crystal	symmetry	theory	result	experiment
RbKPoSe4	Cm	r2SCAN+rVV10 shifted to the HSE06 gap	n(589 nm) at 7° from the a axis 3.22; index of refraction for b-polarized light (589 nm) 3.28; n (λ = 589 nm, E nearly ⊥ ab) 3.51	-
C₁₂H₁₈N₂Zn	#2	HSE06	calculated min. direct gap 3.41 eV; calculated band gap with SOC 3.39 eV	-
BeP2	P41212	r²SCAN	ratio of bulk to shear moduli (K/G) 1.33; longitudinal elastic wave velocity (vl) 8.56 km s⁻¹; transverse sound velocity 5.25 km s⁻¹; vm 5.79 km s⁻¹; TD 679 K; minimum lattice thermal conductivity 1.6 W/m·K	-
Sc₃HfSb₄	#65	r2SCAN+rVV10	L* value 72; a* coordinate in CIELAB color space -2; CIE b* 2; colour coordinate C* (CIELAB) 3	-
Ta5Fe	C2/m	r²SCAN	size of the spin moment per iron atom with spin-orbit interaction included 1.63 Bohr magnetons; net μ_spin (SOC) 0.44 μB per formula unit	-
WNiPd	Cmcm	r²SCAN	V/N 13.5 Å3/atom	-
brownmillerite-type Sr₂In₂O₅	-	r2SCAN shifted to the HSE06 gap	calculated energy difference ΔE (absorption onset minus band gap) 1.08 eV; photon energy hν at the 10 per micron onset of direct absorption 3.98 eV; direct-transition absorption coefficient α(589 nm) 0.00 per μm; ideal PCE at 0.5 μm absorber thickness (direct transitions only) 1.2 %	-
C₂H₇N₃S	#14	r2SCAN+rVV10	average Bader charge of C 0.62 e; average Bader charge of H 0.28 e; average Bader charge of N -0.99 e; average Bader charge of S -0.21 e	-
Mg₃Cu₇Zn₂	#166	r²SCAN	rigidity modulus 33.5 GPa; Young's modulus (Y) 90.7 GPa; Poisson ratio 0.36; ρ_calc 6.34 g/cm3; bulk modulus (K) 105 GPa; universal anisotropy index A^U 0.33	-
CrRh₅Pt₂	#139	r²SCAN	resistivity × MFP, worst axis 6.95 ×10⁻¹⁶ Ω m²; spin polarization P of the electric current 38 %	-
NaYCoWO₆	#4	r2SCAN+U	heat of formation -2.54 eV/atom	-
Cu₃(TeO₃)₂Br₂	#12	r2SCAN+U+rVV10	V/N 17.3 Å3/atom	volume = 17.61 Å³/atom (diffraction)
YMnIr	#74	r²SCAN	rigidity modulus 57.2 GPa; Young's modulus (Y) 149 GPa; Poisson ratio 0.31; ρ_calc 10.4 g/cm3; bulk modulus (K) 127 GPa; universal anisotropy index A^U 0.60	-
RbCe(SO₄)₂·H₂O	#14	r2SCAN+U	ratio of bulk to shear moduli (K/G) 1.81; longitudinal elastic wave velocity (vl) 4.05 km s⁻¹; transverse sound velocity 2.29 km s⁻¹; vm 2.54 km s⁻¹; TD 318 K; minimum lattice thermal conductivity 0.84 W/m·K	-
Sc₂RuAu	#123	r²SCAN	resistivity × MFP, worst axis 14.9 ×10⁻¹⁶ Ω m²	-
Mg₂MnNbN₄	#10	r²SCAN	g(EF) 0.19 per eV per atom	-